Simulation summary

crystal	space group	system	functional	remark	result	experimental value
Pt₂Ni₂Ge₃Si	#6	-	DFT-PBEsol	-	density of states within about 0.2 eV of the Fermi energy 0.349 states/eV per atom	-
PtCoNi	#156	-	PBEsol+DMFT	-	calculated band gap 0.0 eV	-
V₃W₃RhGa	#146	-	PET-OMat-S (machine-learned potential)	without LO-TO splitting	highest Γ-point phonon frequency 307 cm^-1	-
CaRhFeP2	I-4m2	-	vdW-DF2	doubtful: it relaxed to a cell whose proportions differ from the given one's by over 8%	density of states within about 0.2 eV of the Fermi energy 0.459 states/eV per atom	-
Ru₂NiAl₃	#123	-	WC	-	density of states within about 0.2 eV of the Fermi energy 0.566 states/eV per atom	-
TiReFe4	F-43m	on the lattice of TiMnFe4	DFT-r2SCAN	-	mean nearest-neighbour distance 2.528 Å; mean bond length between the Re site and its 16 nearest neighbours 2.836 Å	-
Rh4CuZnGa2	I4mm	-	vdW-DF-cx	doubtful: it includes the strain energy of another functional's geometry	ΔE relative to the P4/mmm ordered structure (100% unlike pairs) 16.28 meV atom⁻¹	-
UPdAl	#189	-	BEEF-vdW	-	magnetization M 0.8 μ_B/atom	-
zirconium orthogermanate	#14	-	MACE-MPA-0 (machine-learned potential)	-	incompressibility 184 GPa	ZrGeO4 (I41/a): bulk modulus = 238 GPa
CoAg	#166	-	DFT-PBEsol	-	unit-cell parameter a 2.671 Å; lattice constant c 13.32 Å; mass density 10.10 g cm⁻³; mean nearest-neighbour distance 2.671 Å; minimum first-shell distance around Co 2.671 Å; maximum first-shell Co–neighbour separation r_max 2.703 Å	-
AgAlO2	P63/mmc	-	SOGGA11	-	calculated band gap 1.5 eV	AgAlO2 (Pna21): band gap = 2.95 eV (powder)
CdMnS₂	#8	+0.5% (100) biaxial strain	DFT-HSE06	-	magnetization M 0.0 μ_B/atom	-
Zn₄Cu₃	#139	-	DFT-r2SCAN	-	volume per atom 13 Å³/atom	-
C₈H₇SbS₂	#4	-	rVV10	-	harmonic mean of the directional hole effective masses 2.069 m0	-
Sr₃PtIn₃Sn₂	#189	[0001] axis strained by +1%, remaining dimensions unchanged	mBEEF	-	density of states within about 0.2 eV of the Fermi energy 0.371 states/eV per atom	-
cobalt diboride	#59	-	DFT-PBEsol	-	density of states within about 0.2 eV of the Fermi energy 0.658 states/eV per atom	-
Hf₃TaN	#221	-	DFT-PBEsol	-	heat of formation -0.8 eV/atom	-
Ti₂SbBi	#166	-	DFT-HSE06	-	softest optical mode frequency at q = 0 (negative if unstable) 110.2 cm^-1	-
Ti₅Cu₃	#123	-	DFT-r2SCAN	-	calculated band gap 0.0 eV	-
Zr₈Cu₂FeNi	#89	strained +1.8% in shear between [001] and [110]	DFT-PBEsol	-	density of states within about 0.4 eV of the Fermi energy 1.212 states/eV per atom; total energy per atom referenced to zero strain 0.493 meV atom⁻¹; shear component of the stress tensor 0.492 GPa	-
LuAsSb	#129	-	HSE12s+SOC	doubtful	density of states within about 0.2 eV of the Fermi energy 0.549 states/eV per atom	-
K₂TaRuO₆	#225	-	MACE-MPA-0 (machine-learned potential)	not the ground state	heat of formation -2.1 eV/atom	-
Ag₄CdHgSn₂S₄Se₄	#1	-	DFT-PBEsol	-	volume per atom 25 Å³/atom	-
Ga₄Al₃As₇	#5	C2 site ordering, fraction of unlike pairs = 62%	mBJ	-	electron effective mass m* 0.12 m0	-